Computed values

orthorhombic vanadium(II) sulfide (VS) (Cmcm) (constrained to the VSe lattice) was studied in PBEsol, where its maximum local spin moment equals 2.104 μ_B. Within PBE, zinc telluride (ZnTe) (biaxially strained by +0.5% in the (001) plane) (remark: without LO-TO splitting) is found to have a highest phonon wavenumber at q = 0 (without LO–TO splitting) of 166 1/cm. When unstrained ZnTe (zinc blende, F-43m) is measured, the highest zone-centre phonon is 177 cm⁻¹ (single crystal, 300 K, off-resonance Raman). Within PET-OMAD-S (machine-learned potential), BaMgTe4 (P21/c) is found to have an arithmetic mean of the Voigt and Reuss shear moduli of 9.96 GPa and a Hill-averaged Young's modulus of 27.02 GPa. orthorhombic KMgHBr2 (Pmmm) was studied in PBE, where its harmonic mean of the directional hole effective masses equals 1.533 m0. orthorhombic Ge7C (Amm2) was studied in PW91, where its E_form equals 0.3 eV/atom. Within PBE, tetragonal YPbPS (P4/mmm) (biaxially strained by -1.2% in the (001) plane) is found to have an a-axis lattice constant of 4.057 angstrom, a unit-cell parameter c of 5.853 angstrom, a density of 6.192 g/cm3, a mean nearest-neighbor separation of 2.868 angstrom, a distance from sulfur to the closest atom in its first coordination shell of 2.868 angstrom and a largest S–ligand distance in the first coordination shell of 2.927 angstrom. Within PBEsol, tetragonal CaLiO2 (P4/mmm) is found to have a density of states within about 0.4 eV of the Fermi energy of 0.636 states/eV per atom and a maximum phonon frequency at Γ (simulation cell) of 657.7 1/cm. Within HSE06@PBE, a 2D form of indium(II) selenide (InSe) (strained +0.75% along both in-plane axes) is found to have a calculated E_g^dir of 2.324 eV. Within r2SCAN, cubic perovskite sodium metaniobate (remark: doubtful) is found to have an effective mass of electrons of 0.42 m0. Within r2SCAN, tetragonal Mn2Ni (I4/mmm) (remark: not the ground state; doubtful: it includes the strain energy of another functional's geometry) is found to have an E_form of 0.2 eV/atom. Si3Ge2Sn (P3m1) was studied in PBEsol, where its a-axis lattice constant equals 4.029 angstrom, its unit-cell parameter c equals 19.77 angstrom, its density equals 4.162 g/cm3, its mean nearest-neighbor separation equals 2.431 angstrom, its distance from germanium to the closest atom in its first coordination shell equals 2.395 angstrom and its largest Ge–ligand distance in the first coordination shell equals 2.641 angstrom. orthorhombic In2Ga2AlP5 (F222) was studied in r2SCAN, where its density equals 4.094 g/cm3 and its mean nearest-neighbor separation equals 2.411 angstrom.